Calculated properties

crystal	symmetry	case	theory	remark	result	experimental value
intermetallic RuPtCoNi5	P4/mmm, No. 123	-	r²SCAN+rVV10	-	density of states N(E) averaged over approximately E_F ± 0.2 eV 1.040 states/eV per atom; electron spin polarization in an energy window around E_F -56.86 %; maximum local spin moment 2.106 μB	-
TaV2Ge6 (tantalum vanadium germanide)	C222, No. 21	-	GGA-PBEsol	-	computed energy band gap 0.00 eV	-
kotulskite (PdTe)	P63/mmc	-2.25% uniaxial strain along [0001]	HISS	-	density of states N(E) averaged over approximately E_F ± 0.2 eV 0.369 states/eV per atom; average v_F 7.191 10⁵ m/s; elastic strain energy 4.102 meV per atom; applied uniaxial stress (σ > 0 for tension) -2.848 GPa	-
ScCu2GaO4	P-3m1	+1.5% biaxial strain in the (0001) plane	r2SCAN meta-GGA	without LO-TO splitting	top zone-centre optical mode 751 cm^-1	-
intermetallic TaRu2Cu	Fm-3m, No. 225	-	r2SCAN meta-GGA	-	volume per atom 14.2 A^3/atom	-
tau-manganese aluminum	-	+1% uniaxial strain along [100]	DFT-LDA	-	density of states N(E) averaged over approximately E_F ± 0.2 eV 0.671 states/eV per atom; average v_F 3.962 10⁵ m/s; electron spin polarization in an energy window around E_F -41.07 %; maximum local spin moment 1.941 μB; elastic strain energy 1.111 meV per atom; applied uniaxial stress (σ > 0 for tension) 1.251 GPa	unstrained MnAl (τ, P4/mmm): ordered moment = 1.94 μB (for Mn)
SnPbHgO2Cl2	Cm	-	r2SCAN meta-GGA	-	mean bond length at the Pb site for 3-fold coordination 2.450 Å; mean bond length at the Sn site for 3-fold coordination 2.254 Å	-
cadmium titanium oxide (CdTiO3)	R3c, No. 161	on the lattice of MgTiO3	r²SCAN+D3(BJ)	without LO-TO splitting	top zone-centre optical mode 918 cm^-1	unstrained CdTiO3 (R-3): highest zone-centre phonon = 694 cm⁻¹ (powder, Raman spectroscopy)
ordered Mg0.5Hg0.5S0.25Se0.25Te0.5	Cmm2, No. 35	-	GGA-PBEsol	-	formation energy from the elements -0.59 eV atom⁻¹	-
Cu2NiSiO4	P2/m, No. 10	-0.8% uniaxial strain along [001]	HLE17	-	magnetic moment per atom 0.25 μB per atom	-
half-Heusler ScAuSn	F-43m	-	HSE06 hybrid DFT	doubtful: it includes the strain energy of another functional's geometry	formation energy from the elements -0.85 eV atom⁻¹	-
wolframite-type scandium niobate	P2/c, No. 13	+2% uniaxial strain along [001]	HISS	-	volume per atom 11.5 A^3/atom	-